PET-OMat-S (machine-learned potential) gives HgZnTe2 in P-4m2 (+3% biaxial strain in the (110) plane, other dimensions held) an energy relative to the unstrained cell of 13.79 meV/atom and a mean in-plane stress, positive in tension of 2.086 GPa.

DFT (PBEsol) gives ordered Hf0.5Zr0.5Si0.5Ge0.5 in Pm, #6 a density of states within about 0.2 eV of the Fermi level of 0.273 states/eV per atom.

r2SCAN meta-GGA predicts that Zr2Rh4AlSb in R-3m has a volume of 16.5 Å³ per atom.

DFT (PBE) predicts that BaNi2Sb2Ti in R3m, #160 (-1% uniaxial strain parallel to [0001]) has a density of states within about 0.2 eV of the Fermi level of 0.393 states/eV per atom.

DFT (PBE) gives cubic scandia ([001], [110] shear strain component = +1.12%) (remark: doubtful) a hole mass (harmonic mean over directions) of 1.679 m_e.

DFT (PBEsol) gives dhcp aluminum a density of states within about 0.2 eV of the Fermi level of 0.401 states/eV per atom and a mean Fermi velocity of 13.01 10⁵ m/s.

SevenNet-0 (machine-learned potential) predicts that O7Pb3Zr2 in I4/mmm, #139 (remark: without LO-TO splitting) has a top optical phonon of 681 cm⁻¹.

MACE-MPA-0 (machine-learned potential) gives ordered Sc0.5In0.5N in R-3m, #166 (-1% equibiaxial strain in (10-10)) an energy relative to the unstrained cell of 2.463 meV/atom and a mean in-plane stress, positive in tension of -3.329 GPa.

DFT (PBEsol) gives Sc2Se2Te in I-4m2 a volume of 27.9 Å³ per atom.

AM05 gives Pb2SnO4 in P42/mbc (at 2 GPa) a mean electron mass of 0.29 electron masses.

GFN1-xTB (tight binding) gives Co3PtSi8 in Pmmm, #47 a volume of 14.6 Å³ per atom.

AM05 predicts that antiperovskite BInSc3 (at a pressure of 12 GPa) has a volume of 17.7 Å³ per atom. As measured, BInSc3 (Pm-3m) at ambient pressure has a volume of 18.96 Å³/atom (diffraction).

PBE+D3(BJ) gives BiYO2Te in I4mm (+0.8% uniaxial strain along [100]) an energy relative to the unstrained cell of 0.486 meV/atom and a uniaxial stress, positive in tension of 1.101 GPa.

DFT (PBE) predicts that LaSe (lanthanum monoselenide) in Fm-3m, #225 (using the LaS cell parameters) has a density of states within about 0.2 eV of the Fermi level of 0.550 states/eV per atom, a mean Fermi velocity of 7.280 10⁵ m/s, a shear modulus (Hill average) of 38.81 GPa, a Young's modulus (Hill average) of 104.4 GPa, an elastic constant C11 of 278.9 GPa and an elastic constant C12 of 29.31 GPa.

DFT (PBEsol) predicts that SiO2 in Ima2 (+2.25% biaxial strain in the (100) plane, other dimensions held) has a mean electron mass of 0.61 electron masses. In the lab, SiO2 (amorphous) shows an electron mass of 0.5 m_e (film, tunnelling effective mass, thermally grown thin oxide, Fowler-Nordheim tunnelling).

SevenNet-0 (machine-learned potential) predicts that CdMnSSe in R3m (-1% biaxial strain in the (0001) plane) has an energy relative to the unstrained cell of 1.612 meV/atom and a mean in-plane stress, positive in tension of -1.242 GPa.

PBEsol+D3 predicts that Cd3O8Sn5 in P4mm, #99 (remark: doubtful: it includes the strain energy of another functional's geometry) has an energy of formation of -1.16 eV per atom.

WC gives LiRhPtBi in F-43m (at 3 GPa) a mean Fermi velocity of 2.929 10⁵ m/s.

PBE0 gives TiO2 (titanium dioxide) in P3_221, #154 a theoretical smallest direct gap of 5.708 eV. When TiO2 (anatase, I41/amd) is measured, the smallest direct gap is 3.98 eV (experiment quoted from earlier work).

DFT (PBE) gives BrClO5Pb3W in Cmcm, #63 a volume of 19.8 Å³ per atom.

r2SCAN meta-GGA gives AlB3As4 in P-43m a theoretical band gap of 1.12 eV.

DFT-LDA predicts that ordered ZnS0.875Se0.125 in P3m1, #156 (+2% uniaxial strain parallel to [0001]) has a volume of 19.1 Å³ per atom.

MACE-MPA-0 (machine-learned potential) predicts that ordered Sn0.25Si0.5Ge0.25S2 in P2, #3 (remark: doubtful: it relaxed to a cell whose proportions differ from the given one's by over 8%) has an energy of formation of -0.49 eV per atom.

DFT (PBEsol) gives a sheet of NbReS4 (+1.2% biaxial strain in its plane) (remark: without LO-TO splitting) a top optical phonon of 446 cm⁻¹.